3C-SiC (F-43m) was studied in GW (G0W0@PBE), where its calculated band gap equals 2.16 eV. In the lab, it shows a band gap of 2.39 eV (cubic, 300 K). Within rSCAN, In3AlN4 (Cm) is found to have a calculated band gap of 0.77 eV. Within DFT-PBE, Ge3Si3N8 (Pm) (-0.5% uniaxial strain along [100]) is found to have a calculated band gap of 3.13 eV. Within DFT-PBE, Al₆Cu₂Mn₃Ni (P2/m, No. 10) (1.5 GPa) is found to have a calculated band gap of 0.00 eV. Within DFT-PBE, Au₄CoIn₂Sn (Pmm2, No. 25) (lattice parameters set to Au₄AgIn₂Sn values) is found to have a calculated band gap of 0.00 eV. As₃GaIn₂ (Imm2, No. 44) (lattice parameters set to In₂GaSb₃ values) was studied in DFT-r2SCAN, where its calculated band gap equals 0.00 eV. Within B3LYP, orthorhombic FeSe₂ (+2% biaxial strain parallel to (010)) is found to have a calculated band gap of 1.92 eV. Experiment gives unstrained FeSe2 (Pnnm) a band gap of 0.9 eV. AsIn₂P (Cm, No. 8) was studied in DFT-PBEsol (remark: doubtful: the gap is so narrow that the bands may be crossed or inverted), where its calculated band gap equals 0.05 eV. rock salt FNa (+1% biaxial strain parallel to (111)) was studied in GW (G0W0@PBE), where its calculated band gap equals 10.32 eV. In experiments on unstrained FNa (Fm-3m), the band gap is 11.5 eV. Within r²SCAN+rVV10, CdPbSe₂ (Cm, No. 8) (lattice parameters set to PbCdS₂ values) is found to have a calculated band gap of 0.98 eV. zinc blende CSn (F4̄3m, No. 216) (uniaxial [110] strain of -1.6%) was studied in DFT-PBEsol, where its calculated band gap equals 0.76 eV. Within DFT-PBE, O₅SnW (Pmn2₁, No. 31) (-4.5% biaxial strain parallel to (010)) is found to have a calculated band gap of 0.98 eV.